Task: estimate the DFT-r2SCAN result for Si3Ge6C (R3m) (-1% uniaxial strain along [0001]).
Answer: V/N 20 Å^3/atom

Task: estimate the PET-OMAD-S (machine-learned potential) result for Cd2GeSe4 (Aem2).
Answer: V/N 26 Å^3/atom

Task: estimate the mBJ result for IrSbP (P21/c) (+0.8% biaxial strain in the (001) plane) (remark: doubtful).
Answer: conduction-band effective mass 1.38 m₀

Task: estimate the DFT-PBEsol result for Co3Pt (I4/mmm) (-1.5% uniaxial strain along [001]).
Answer: calculated energy gap 0.0 eV

Task: estimate the PBEsol+DMFT result for VRe8 (I4/mmm).
Answer: calculated energy gap 0.0 eV

Task: estimate the SCAN result for Li2SrGeSe4 (I-42m) (at 1 GPa).
Answer: hole conductivity effective mass (directional harmonic mean) 0.625 m₀

Task: estimate the DFT (LDA) result for HgSnAs (C2).
Answer: D(E) averaged from about 0.2 eV below to about 0.2 eV above E_F 0.387 states/eV per atom

Q: What does DFT-PBEsol give for CaLaRu4Ge4 (P4/mmm)?
A: The V/N is 18 Å^3/atom.

Task: estimate the r²SCAN-L result for HfPd4Al3 (R-3m).
Answer: reflectance at 589 nm 56.42 %, optical constant n at 589 nm 2.402, extinction coefficient κ (λ = 589 nm) 3.236, optical constant n at 193 nm 1.739 and extinction coefficient κ (λ = 193 nm) 1.991

In experiments on unstrained PbO (Pbcm), the band gap is 2.7 eV (at an unstated temperature).
Task: estimate the DFT-HSE06 result for massicot (PbO) (-1% uniaxial strain along [010]).
Answer: calculated energy gap 2.9 eV

Task: estimate the BEEF-vdW result for Rb2KYF6 (Fm-3m).
Answer: threshold energy for strong absorption (10 per micrometer) 7.988 eV, reflectance at 589 nm 3.350 %, optical constant n at 589 nm 1.448, extinction coefficient κ (λ = 589 nm) 0.000, optical constant n at 193 nm 1.631 and extinction coefficient κ (λ = 193 nm) 0.018

Q: What does DFT-PBEsol give for K2NbVS4 (P-6m2) (remark: without LO-TO splitting)?
A: The highest-frequency Γ mode without LO–TO splitting is 434 1/cm.